## wurtzite AlN alloyed with Be and Sn at 16.7% and 16.7% of the cation sites, respectively, unstressed, disorder represented by a single Al32Be8Sn8N48 quasirandom cell
DFT-PBEsol results
remark: not checked against measurements
lattice constant a: 3.133 Å
lattice constant c: 5.031 Å

## polar o-ZrO2 with 3.12% of the cations replaced by Ba and 1.56% of the O sites left vacant as compensation, unstressed, disorder represented by a single Zr31BaO63 quasirandom cell
DFT (LDA) results
remark: not checked against measurements
lattice constant a: 5.232 Å
lattice constant b: 5.017 Å
lattice constant c: 5.057 Å

## the 180° domain wall on (010) in polar orthorhombic (Pca21) Hf0.500Zr0.500O2, with the tetragonal pattern reversed and the polar layers in register, which is locally Pbca, one random arrangement of 168 sites
r2SCAN+rVV10 results
lattice constant a (of a single domain): 5.250 Å
lattice constant b (of a single domain): 5.040 Å
lattice constant c (of a single domain): 5.063 Å

## Heusler LiAg2In
DFT-PBEsol results
lattice constant a: 6.5059 Å
observed: a = 6.57 Å (diffraction)

## layered hexagonal (held flat) Al0.83Sc0.17N with Y on 16.7% of the cation sites, stress-free, one quasi-random Al32Sc8Y8N48 cell
DFT-r2SCAN results
remark: not checked against measurements
lattice constant a: 3.477 Å
lattice constant c: 4.430 Å

## wurtzite-structure GaN with 8.33% of its cation sites occupied by Y, (0001) film, equibiaxial strain -2%, one SQS realization, cell contents Ga44Y4N48
DFT-PBEsol results
remark: not checked against measurements
lattice constant a: 3.171 Å
lattice constant c: 5.289 Å

## polar orthorhombic (Pca21) ZrO2 with Gd on 6.25% of the cation sites and F on 3.12% of the anion sites, unstressed, disorder represented by a single Zr30Gd2O62F2 quasirandom cell
DFT-HSE06 results
remark: not checked against measurements
lattice constant a: 5.293 Å
lattice constant b: 5.085 Å
lattice constant c: 5.113 Å

## wurtzite-structure Al0.67Sc0.33N with 8.33% of its cation sites occupied by Ga, (0001) film, equibiaxial strain 0%, one SQS realization, cell contents Al28Sc16Ga4N48
r2SCAN+rVV10 results
remark: not checked against measurements
lattice constant a: 3.266 Å
lattice constant c: 5.021 Å

## wurtzite-structure AlN with 33.3% of its cation sites occupied by Sc, (0001) film, equibiaxial strain -2%, one SQS realization, cell contents Al32Sc16N48
DFT (LDA) results
remark: not checked against measurements
lattice constant a: 3.181 Å
lattice constant c: 5.054 Å

## stage-1 RbC8, lattice constants ordered as a < b < c
DFT-r2SCAN results
lattice constant a: 4.950 Å
lattice constant b: 8.574 Å
lattice constant c: 22.600 Å
observed: a = 4.95, c = 22.78 Å (on the paper's own axes)

## anatase-phase TiO2 with 2 Al substituted for Ti and 1 O atom removed in a cell of 8 formula units, lowest arrangement found, (001) film at -2% biaxial strain, space group P-1, the ideal anatase cell's axes a ≤ b
DFT-PBEsol results
remark: not checked against measurements; the anatase cell is partly reconstructed; functionals give different forms of the anatase cell; its symmetry isn't settled
lattice constant a: 3.359 Å
lattice constant b: 3.573 Å
lattice constant c: 10.383 Å
volume per formula unit: 30.32 Å³
largest deviation of a cell angle from 90°: 12.6 degrees

## rock-salt AlN co-doped with 25 at.% Ca and 12.5 at.% Ta (cation basis), unstressed, disorder represented by a single Al30Ca12Ta6N48 quasirandom cell
DFT (LDA) results
remark: not checked against measurements
lattice constant a: 4.328 Å

## wurtzite AlN with Zn on 33.3% of the cation sites and V on 16.7% of the cation sites, stress-free, one quasi-random Al24Zn16V8N48 cell
DFT-HSE06 results
remark: not checked against measurements
lattice constant a: 3.174 Å
lattice constant c: 5.071 Å

## anatase TiO2:Al,V (1 Al and 1 V at Ti sites, 8-formula-unit cell), lowest-energy configuration found, relaxed to zero stress, space group P-42m, parent anatase axes with a ≤ b
DFT (LDA) results
remark: not checked against measurements
lattice constant a: 3.705 Å
lattice constant b: 3.705 Å
lattice constant c: 9.430 Å
volume per formula unit: 32.37 Å³

## rutile-structured TiO2 with Ti-site co-substitution of 2 Al and 2 Ta per 8-f.u. supercell, lowest arrangement found, stress-free, space group Imma, the ideal rutile cell's axes a ≤ b
DFT-PBEsol results
remark: not checked against measurements
lattice constant a: 4.590 Å
lattice constant b: 4.590 Å
lattice constant c: 2.950 Å
volume per formula unit: 31.08 Å³
largest deviation of a cell angle from 90°: 0.3 degrees

## KTaO3 crystallized in a perovskite lattice, (001) layer biaxially strained by -1%, P4mm space group, pseudocubic a axis no longer than b
r2SCAN+rVV10 results
remark: not checked against measurements
lattice constant a: 3.942 Å
lattice constant b: 3.942 Å
lattice constant c: 4.003 Å
volume per formula unit: 62.21 Å³
mean bond angle at the anions that join octahedra: 177.9 degrees

## wurtzite AlN alloyed with Mg and Ti at 8.33% and 8.33% of the cation sites, respectively, (0001) film, equibiaxial strain +2%, one SQS realization, cell contents Al40Mg4Ti4N48
DFT (LDA) results
remark: not checked against measurements
lattice constant a: 3.193 Å
lattice constant c: 4.853 Å

## Ca-substituted perovskite SrTiO3 (4 Ca on Sr sites per 8 formula units), one quasi-random cell, (001) film at -3% biaxial strain, space group P42mc, pseudocubic axes a ≤ b
DFT (LDA) results
remark: not checked against measurements; for one orientation of the dopants
lattice constant a: 3.708 Å
lattice constant b: 3.708 Å
lattice constant c: 4.023 Å
volume per formula unit: 55.32 Å³

## wurtzite AlN with Lu on 33.3% of the cation sites, (0001) film at +3% biaxial strain, one quasi-random Al32Lu16N48 cell
DFT (LDA) results
remark: not checked against measurements
lattice constant a: 3.389 Å
lattice constant c: 4.853 Å

## layered hexagonal (held flat) GaN with La on 8.33% of the cation sites, clamped to the wurtzite phase's (0001) plane at 0% biaxial strain, one quasi-random Ga44La4N48 cell
DFT-PBEsol results
remark: not checked against measurements
lattice constant a: 3.253 Å
lattice constant c: 5.341 Å

## wurtzite Al0.67Sc0.33N with B on 8.33% of the cation sites, (0001) film at 0% biaxial strain, one quasi-random Al28Sc16B4N48 cell
DFT-r2SCAN results
remark: not checked against measurements
lattice constant a: 3.247 Å
lattice constant c: 4.941 Å

## Ti-doped polar orthorhombic HfO2 (Pca2₁) with Ti on 6.25% of cation sites, unstressed, disorder represented by a single Hf30Ti2O64 quasirandom cell
DFT-PBEsol results
remark: not checked against measurements
lattice constant a: 5.219 Å
lattice constant b: 4.999 Å
lattice constant c: 5.028 Å

## Zr5Sb3P (P6_3/mcm, no. 193)
DFT-r2SCAN results
lattice constant a: 8.518 Å
lattice constant c: 6.021 Å

## wurtzite Al0.67Sc0.33N alloyed with Zn and Ti at 4.17% and 4.17% of the cation sites, respectively, unstressed, disorder represented by a single Al28Sc16Ti2Zn2N48 quasirandom cell
DFT-r2SCAN results
remark: not checked against measurements
lattice constant a: 3.281 Å
lattice constant c: 5.017 Å